| compound | symmetry | system | observed | theory | calculated bandgap [eV] |
|---|---|---|---|---|---|
| Nb | Im-3m | at 5 GPa | Nb (Im-3m) at ambient pressure: band gap = 0 eV (a metal, no gap) | DFT (PBEsol) | 0.0 |
| trigonal Bi₂Mg₂Ca | P-3m1, no. 164 | at p = 4 GPa | - | WC | 0.6 |
| 3C-carborundum | F-43m, no. 216 | [111] axis strained by +4.5%, remaining dimensions unchanged | unstrained SiC (3C, F-43m): band gap = 2.4 eV (300 K) | HSE06 hybrid DFT | 2.1 |
| cubic Ir₃Cu | Pm-3m, no. 221 | - | - | r2SCAN meta-GGA | 0.0 |
| SnSi3 | Fmm2 | -0.5% biaxial strain in the (001) plane | - | DFT (PBEsol) | 0.0 |
| sphalerite (zinc monosulfide) | - | biaxially strained by +2.4% in the (001) plane | ZnS (sphalerite, F-43m): band gap = 3.8 eV (p-type) | HSE06@PBE | 3.2 |
| antiperovskite Ca₃NSb | - | +2.4% uniaxial deformation along [001] | - | SCAN | 0.6 |
| BaCu2S2 | I4/mmm | - | BaCu2S2 (α, Pnma): band gap = 2.3 eV | DFT (PBE) | 0.5 |
| hexagonal Nb₂RuZrN₄ | P-6m2, no. 187 | - | - | DFT-LDA | 0.0 |
| 1T-stannic sulfide | - | biaxially strained by +0.8% in the (0001) plane | SnS2 (P-3m1): band gap = 2.22 eV (single crystal, n-type, grown by chlorine vapor transport) | GW (G0W0 from PBE) | 1.9 |
| InAlN2 | P3m1 | -0.8% biaxial strain in the (0001) plane | Al0.5In0.5N (alloy, wurtzite, P63mc): optical gap = 2.56 eV (film, sputtered on sapphire, degenerate n-type 10^20-10^21 cm-3, Burstein-Moss shifted) | GW (G0W0 from PBE) | 1.8 |
| tetragonal HfSiC₂ | P-4m2, no. 115 | - | - | AM05 | 0.0 |
| rhombohedral silver bismuth diselenide | R-3m, no. 166 | - | AgBiSe2 (P-3m1): band gap = 0.6 eV (at an unstated temperature) | DFT-LDA | 0.0 |
| β-MgPd3 | Pm-3m | - | - | DFT-LDA | 0.0 |
| orthorhombic Al₂InAs₃ | Imm2, no. 44 | in the GaAl₂As₃ lattice | - | HSE06@PBE | 1.9 |
| tetragonal indium metal (In) | I4/mmm, no. 139 | at p = 1 GPa | In (I4/mmm) at ambient pressure: band gap = 0 eV (a metal, no gap) | DFT (PBEsol) | 0.0 |
| rhombohedral Mo₃Ta₂ | R-3m, no. 166 | - | - | PBE+rVV10L | 0.0 |
| A-type yttrium sesquioxide | P-3m1, no. 164 | - | Y2O3 (bixbyite, Ia-3): band gap = 5.5 eV | HSE06@PBE | 6.0 |
| Cs2SnI6 | Fm-3m | - | - | HSE06 hybrid DFT | 1.0 |
| tetragonal Al₂InP₂As | I-4m2, no. 119 | - | - | PBE0@PBE | 2.8 |
| defect chalcopyrite ZnGa2Te4 | I-4 | - | band gap = 1.35 eV (defect chalcopyrite, 298 K, structure uncertain) | HSE06@PBE | 1.6 |
| cubic diamond (carbon) | - | at p = 4 GPa | C (diamond, Fd-3m): band gap = 5.45 eV (undoped) | HSE06@PBE | 5.3 |
| cubic vanadous chloride (VCl₂) | Fm-3m, no. 225 | - | - | DFT-LDA | 0.0 |
| trigonal SnPbBeSe₃ | P3m1, no. 156 | - | - | DFT-LDA | 0.0 |
| galena (PbS) | Fm-3m | - | band gap = 0.42 eV (NaCl type) | GW (G0W0 from PBEsol) | 0.8 |
| half-Heusler MgLiAs | - | at p = 20 GPa | - | DFT-LDA | 1.8 |
| wurtzite AlN | P63mc | -0.75% biaxial strain in the (0001) plane | unstrained AlN (adamantine, P63mc): band gap = 6.2 eV (300 K) | PW91 | 4.4 |
| trigonal ordered Ge₀.₂₅Si₀.₇₅ | P3m1, no. 156 | biaxially strained by -1% in the (0001) plane | - | HSE06@PBE | 0.9 |
| ZnTe | F-43m | - | band gap = 2.3 eV (bulk) | DFT (PBE) | 1.1 |
| Li2CuSb | F-43m | +2% uniaxial strain along [111], other dimensions held | - | GW (G0W0 from PBE) | 0.7 |
| tetragonal InBN₂ | P-4m2, no. 115 | biaxially strained by -1% in the (001) plane | - | B3LYP | 2.4 |
| tetragonal GaYN₂ | P-4m2, no. 115 | - | - | GW (G0W0 from PBEsol) | 1.3 |